DFT results

Within r²SCAN, ZnFe2TcO6 [R3] is found to have a largest atomic moment of 3.80 μB, a magnetisation of 0.34 T and a lead of parallel spins over the best other order of -292 meV per magnetic atom. Ce2O2(CN2) [P-3m1] was studied in r²SCAN, where its volume equals 16.0 Å³/atom. Within PBE, ZrCrB4 [Cmmm] (no spin) is found to have a volume of 9.0 Å³/atom. Within r²SCAN, Cs2NiSb2 [Imma] is found to have a density of 2.85 g/cm³, an energy above competing phases of 124 meV/atom and a cohesive energy of 2.59 eV/atom. LaPaO4 [I41/amd] was studied in r²SCAN, where its net moment equals 0.00 μB/atom. Within r²SCAN, EuMg2Sb2 [P-3m1] is found to have a density of 5.00 g/cm³ and a cohesive energy of 3.06 eV/atom. Pm2O3 (promethium oxide) [R-3c] was studied in HSE06 (remark: 4f levels left out), where its calculated band gap equals 5.39 eV. Within r²SCAN, Co3GeSi2 [P3] is found to have a density of 7.69 g/cm³, an energy above competing phases of 51 meV/atom, a cohesive energy of 4.87 eV/atom and a states at Fermi level of 0.18 per eV per atom. Within r²SCAN, IrTeO6 [R-3] is found to have a net moment of 0.00 μB/atom. Within r²SCAN, Lu2Ni8Be9 [R-3m] is found to have a shear modulus of 76 GPa and a Young's modulus of 194 GPa. TlCl (thallium chloride) [Pnma] was studied in r2SCAN+rVV10, where its bulk modulus equals 23 GPa. In experiments on TlCl (Pm-3m), the bulk modulus is 23.6 GPa. Within PBE+U, FeCrWO6 [P-421m] is found to have a net moment of 0.00 μB/atom. Within HSE06, MoO3 [P21/c] is found to have a calculated least direct gap of 3.22 eV. When MoO3 (orthorhombic alpha-MoO3, Pnma) is measured, the smallest direct gap is 3.2 eV (nanostructure, diffuse reflectance spectroscopy). Within r²SCAN, Zr3OsC [P4/mmm] is found to have a net moment of 0.00 μB/atom. Within r²SCAN, KNb2CTe2 [P-3m1] is found to have a volume of 21.2 Å³/atom. Within PBE, SrRu6As4 [P-6m2] is found to have a calculated band gap of 0.00 eV.